{"compound": "WTaO₄", "space_group": "Cmmm", "method": "revPBE", "V/N [A^3/atom]": 11.8}
{"compound": "AgAl", "space_group": "P-6m2", "method": "r2SCAN meta-GGA", "V/N [A^3/atom]": 16.5, "experiment": "AgAl (R-3m): volume = 17.18 Å³/atom (diffraction)"}
{"compound": "InAl₃P₄", "space_group": "Amm2", "system": "ordered, space group Ima2", "method": "GFN1-xTB (tight binding)", "V/N [A^3/atom]": 22.7}
{"compound": "GaInCu₂O₄", "space_group": "P3̄m1", "method": "DFT (PBE)", "V/N [A^3/atom]": 13.0}
{"compound": "rhombohedral arsenic", "method": "PBEsol+D3(BJ)", "V/N [A^3/atom]": 19.9, "experiment": "volume = 21.52 Å³/atom (299 K, diffraction)"}
{"compound": "VScBa₃O₆", "space_group": "C2/c", "method": "PBE+U", "V/N [A^3/atom]": 15.9}
{"compound": "Ga5AlAs6", "space_group": "P3m1", "method": "GFN1-xTB (tight binding)", "V/N [A^3/atom]": 23.6}
{"compound": "RbMg2AsSe", "space_group": "I-4m2", "method": "DFT (PBE)", "V/N [A^3/atom]": 32.9}
{"compound": "In4Al2N4AsP", "space_group": "Cm", "method": "DFT (PBEsol)", "V/N [A^3/atom]": 17.1}
{"compound": "TaVO₄", "space_group": "I4₁md", "method": "PET-OMat-S (machine-learned potential)", "V/N [A^3/atom]": 11.5}
{"compound": "kesterite copper zinc tin sulphide", "system": "-3% uniaxial deformation along [001]", "method": "PET-OMat-S (machine-learned potential)", "V/N [A^3/atom]": 20.2, "experiment": "unstrained Cu2ZnSnS4 (I-4): volume = 20.02 Å³/atom (293 K, diffraction)"}
{"compound": "Sn₇Si", "space_group": "P3m1", "method": "GFN1-xTB (tight binding)", "V/N [A^3/atom]": 32.6}